{"compound": "Ta3MoN2", "space_group": "P3m1", "method": "DFT (PBEsol)", "volume [Å³/atom]": 12.9}
{"compound": "ReO₃", "space_group": "#191", "method": "DFT (PBEsol)", "volume [Å³/atom]": 10.2, "measured": "ReO3 (Pm-3m): volume = 13.02 Å³/atom (diffraction)"}